First-principles data

Compound & Space group & Method & Remark & Result & expt. \\
\hline
Hf2Sb & I4/mmm & r2SCAN+rVV10 & - & maximum on-site magnetic moment 0.13 μB; magnetization 0.07 T; absolute spin polarisation at the Fermi level 18 %; lowest energy among non-FM spin configurations, referenced to FM 4 meV per magnetic atom & - \\
Li$_{4}$V$_{2}$O$_{5}$ & C2/m & DFT (r2SCAN) & - & maximum on-site magnetic moment 1.44 μB; magnetization 0.00 T; lowest energy among non-FM spin configurations, referenced to FM -50 meV per magnetic atom & - \\
AcZnSi & I4$_{1}$md & DFT (r2SCAN) & - & maximum on-site magnetic moment 0.08 μB; magnetization 0.06 T; absolute spin polarisation at the Fermi level 37 % & - \\
Cs$_{2}$KPd$_{2}$ & R$\bar{3}$ & DFT (r2SCAN) & - & maximum on-site magnetic moment 0.08 μB; magnetization 0.00 T; lowest energy among non-FM spin configurations, referenced to FM -7.3 meV per magnetic atom & - \\
LiLaSb & I4/mmm & DFT (r2SCAN) & - & maximum on-site magnetic moment 0.21 μB; magnetization 0.11 T; absolute spin polarisation at the Fermi level 43 %; lowest energy among non-FM spin configurations, referenced to FM 30 meV per magnetic atom & - \\
CaNi$_{2}$B$_{2}$ & I4/mmm & DFT (r2SCAN) & - & maximum on-site magnetic moment 0.20 μB; magnetization 0.09 T; absolute spin polarisation at the Fermi level 9 %; lowest energy among non-FM spin configurations, referenced to FM -0.2 meV per magnetic atom & - \\
NiRh$_{2}$Sb$_{3}$Te$_{3}$ & P2$_{1}$2$_{1}$2$_{1}$ & DFT (r2SCAN) & the magnetic order is undecided & maximum on-site magnetic moment 0.36 μB; magnetization 0.00 T; absolute spin polarisation at the Fermi level 0.0 %; lowest energy among non-FM spin configurations, referenced to FM -2 meV per magnetic atom & - \\
ScI2 & P-3m1 & r2SCAN+rVV10 & the magnetic order is undecided & maximum on-site magnetic moment 0.27 μB; magnetization 0.00 T; absolute spin polarisation at the Fermi level 0.0 %; lowest energy among non-FM spin configurations, referenced to FM -4 meV per magnetic atom & - \\
Tm$_{5}$Pd$_{2}$Tl & P4/mmm & DFT (r2SCAN) & 4f moments left out & maximum on-site magnetic moment 0.29 μB; magnetization 0.00 T; absolute spin polarisation at the Fermi level 0.0 %; lowest energy among non-FM spin configurations, referenced to FM -8 meV per magnetic atom & - \\
Ce3Co2Ge2 & Immm & DFT (r2SCAN) & - & maximum on-site magnetic moment 1.05 μB; magnetization 0.11 T; absolute spin polarisation at the Fermi level 7 %; lowest energy among non-FM spin configurations, referenced to FM 40 meV per magnetic atom & - \\
Li$_{2}$VO$_{2}$ & P$\bar{3}$m1 & DFT (r2SCAN) & - & maximum on-site magnetic moment 2.15 μB; magnetization 0.00 T; lowest energy among non-FM spin configurations, referenced to FM -219 meV per magnetic atom & - \\
Ti$_{2}$Sb & I4/mmm & DFT (r2SCAN) & - & maximum on-site magnetic moment 0.66 μB; magnetization 0.00 T; absolute spin polarisation at the Fermi level 0.0 %; lowest energy among non-FM spin configurations, referenced to FM -7 meV per magnetic atom & - \\
RbFeO2 & Fd-3m & r2SCAN+U & - & maximum on-site magnetic moment 3.62 μB; magnetization 0.00 T; lowest energy among non-FM spin configurations, referenced to FM -419 meV per magnetic atom & RbFeO2 (Pbca): ordered moment 3.925 μB (for Fe, neutron powder diffraction) \\
Ti5Sb3 & I4/mcm & DFT (r2SCAN) & the magnetic order is undecided & maximum on-site magnetic moment 0.17 μB; magnetization 0.08 T; absolute spin polarisation at the Fermi level 1 %; lowest energy among non-FM spin configurations, referenced to FM 1.3 meV per magnetic atom & - \\
Gd$_{2}$Ni$_{4}$GaP$_{3}$ & P4mm & DFT (r2SCAN) & - & maximum on-site magnetic moment 7.08 μB; magnetization 0.01 T; absolute spin polarisation at the Fermi level 2 %; lowest energy among non-FM spin configurations, referenced to FM -8 meV per magnetic atom & - \\
NpAsTe & P2$_{1}$/m & DFT (r2SCAN) & - & maximum on-site magnetic moment 3.72 μB; magnetization 0.00 T; absolute spin polarisation at the Fermi level 0.0 %; lowest energy among non-FM spin configurations, referenced to FM -177 meV per magnetic atom & - \\